Computed values

Compound; Space group; Case; Functional; Remark; Result; expt.
Ag₉InSbBi; P3m1; -; PBE; -; DOS within ~0.4 eV of EF 0.309 states/eV per atom; -
Ba2ZrTiO6; P4/mmm; at 2.5 GPa; PBE; doubtful; electron effective mass m* 0.71 mₑ; -
ScAl3C3; P63/mmc; -0.5% uniaxial strain along [0001]; r2SCAN; -; average volume per atom 11.5 Å³ per atom; unstrained ScAl3C3 (P63/mmc): volume = 11.68 Å³/atom (diffraction)
Li2PtIn; F-43m; -; PBEsol; -; "DOS within ~0.2 eV of EF 0.352 states/eV per atom; average electron speed at the Fermi level 8.792 10⁵ m/s; Drude ħω_p (rms average over x, y and z) 7.100 eV; bulk resistivity × MFP, directional mean 9.322 10⁻¹⁶ Ω m²"; -
ordered Ti₀.₅Zr₀.₅Te₂; P2/m; pressure: 4 GPa; r²SCAN+D3(BJ); -; average volume per atom 26.1 Å³ per atom; -
Bi₄O₄Cl₃Br; Amm2; +3% isotropic strain within the (001) plane; SevenNet-0+D3(BJ) (machine-learned potential); -; average volume per atom 19.2 Å³ per atom; -
magnesium zinc oxide (Mg₂ZnO₃); I4/mmm; -; SevenNet-0 (machine-learned potential); without LO-TO splitting; maximum zone-center phonon frequency (no LO-TO splitting) 550 1/cm; -
zinc cadmium telluride (ZnCd₅Te₆); P31m; +2% isotropic strain within the (0001) plane; PET-MAD-S 1.6 (machine-learned potential); -; average volume per atom 34.8 Å³ per atom; -
AlB₂N₂P; Cm; -; PET-MAD-S 1.6+D3(BJ) (machine-learned potential); -; bulk modulus B0 84 GPa; -
MoS2; -; sheet, +3% uniaxial strain along a shortest lattice vector, other dimensions held; r2SCAN; without LO-TO splitting; maximum zone-center phonon frequency (no LO-TO splitting) 461 1/cm; -
PtNi3; R-3m; spins ferromagnetic; r2SCAN; doubtful: it includes the strain energy of another functional's geometry; heat of formation 0.02 eV per atom; -
lead hafnium titanium oxide (Pb₃HfTi₂O₉); Pmm2; -; PBEsol; -; average volume per atom 13.1 Å³ per atom; -